- Ga₂NP [P6̄m2, No. 187]: rev-vdW-DF2 (remark: doubtful) mean density of states in a window of roughly ±0.2 eV centred on EF 0.068 states/eV per atom
- elemental silicon-XII: GGA-PBEsol (remark: without LO-TO splitting) highest-frequency Γ mode without LO–TO splitting 482 cm⁻¹ [lab value: Si (Fd-3m): highest zone-centre phonon = 520 cm⁻¹ (Raman scattering)]
- Ba3Al2Pb2 [Immm]: PET-MAD-S 1.6 (machine-learned potential) heat of formation -0.60 eV atom⁻¹
- BaMgTi₂O₆ [Amm2, No. 38]: GGA-PBE ρ 4.505 g/cm3, mean nearest-neighbour (NN) spacing 1.954 Å, lattice parameter a 7.628 Å, b 5.622 Å, unit cell dimension c 6.075 Å, avg. NN distance at the Mg site (5 neighbors) 2.189 Å
- HgCd₃S₃Se [P3m1, No. 156]: MACE-MPA-0 (machine-learned potential) volume 27.5 Å3/atom
- Ti₃Sn [Pm3̄m, No. 221]: GGA-PBEsol lowest q = 0 optical phonon frequency ν_opt (minus sign if imaginary) 162.6 cm⁻¹
- SnHgSeTe [Pm], -1.6% biaxial strain in the (100) plane: vdW-DF (remark: doubtful: the k-mesh, or the interpolation on it, may be too coarse) mean density of states in a window of roughly ±0.2 eV centred on EF 0.337 states/eV per atom
- ZrTiS₄ [P4/nbm, No. 125], initial Pban structure: GGA-PBE volume 19.8 Å3/atom
- YAlB2N4 [P-6m2]: MACE-MPA-0 (machine-learned potential) (remark: doubtful: it includes the strain energy of another functional's geometry) heat of formation 0.42 eV atom⁻¹
- CaCu5-type lanthanum pentanickel: GGA-PBEsol mean density of states in a window of roughly ±0.2 eV centred on EF 1.012 states/eV per atom, near-EF spin polarization -25.19 %, highest spin magnetic moment among all atomic sites 0.306 Bohr magnetons
- In (indium metal) [Fm3̄m, No. 225]: revPBE mean density of states in a window of roughly ±0.2 eV centred on EF 0.468 states/eV per atom, average electron speed at the Fermi level 13.93 10⁵ m/s
- PbBr₂ (plumbous bromide) [Cmce, No. 64], under biaxial strain of +2% in the (001) plane: r²SCAN+rVV10 E_strained − E_unstrained 2.410 meV/atom, direction-averaged in-plane stress σip (positive for tension) 0.551 GPa
- WMoSe3Te, sheet: GGA-PBE (remark: doubtful) electron affinity 3.89 eV
- Sc₂S₂Se [P3̄m1, No. 164]: PET-OMat-S+D3(BJ) (machine-learned potential) c44 1.80 GPa, Hill-averaged Poisson ratio 0.377
- Fe₃CoNi₈ [P2/m, No. 10], under biaxial strain of +1.5% in the (010) plane: r²SCAN magnetic moment 1.36 μB per atom
- CoRuGeSi [P4mm]: PET-OMat-S (machine-learned potential) volume 13.1 Å3/atom
- MgZnO₂ [P3m1, No. 156]: PW91 directionally averaged hole effective mass (harmonic mean) 0.860 m₀
- PbCdS₂O₆ [Pm, No. 6]: GGA-PBEsol directionally averaged hole effective mass (harmonic mean) 1.596 m₀
- wurtzite InAs [P63mc], +0.5% biaxial strain in the (0001) plane: GGA-PBEsol lattice parameter a 4.310 Å, unit cell dimension c 7.028 Å, ρ 5.575 g/cm3, mean nearest-neighbour (NN) spacing 2.637 Å, shortest In–neighbor distance in the first coordination shell 2.637 Å, maximum first-shell bond length around indium 2.640 Å [lab value: unstrained InAs (F-43m): density = 5.672 g/cm³ (single crystal, 293 K); unstrained InAs (wurtzite, P63mc): a = 4.274 Å]
- PbCaTi₂O₆ [P4/mmm, No. 123], under 4.5 GPa: GGA-PBE lattice parameter a 3.892 Å, unit cell dimension c 7.794 Å, ρ 6.175 g/cm3, mean nearest-neighbour (NN) spacing 2.094 Å, shortest O–neighbor distance in the first coordination shell 1.908 Å, maximum first-shell bond length around oxygen 1.989 Å
- TiV₂NbS₈ [Cmm2, No. 35]: DFT-LDA (remark: doubtful: it includes the strain energy of another functional's geometry) heat of formation -1.07 eV atom⁻¹
- Si₃Ge₂C₃ [Cmm2, No. 35], under biaxial strain of -1.5% in the (001) plane: PET-MAD-S 1.6 (machine-learned potential) volume 13.1 Å3/atom
- cubic barium zirconium oxide, under 4.5 GPa: GGA-PBE volume 14.7 Å3/atom [lab value: BaZrO3 (Pm-3m) at ambient pressure: volume = 14.73 Å³/atom (diffraction)]
- Ta₂NbMoSe₈ [P3m1, No. 156]: DFT-LDA computed VBM–CBM gap 0.00 eV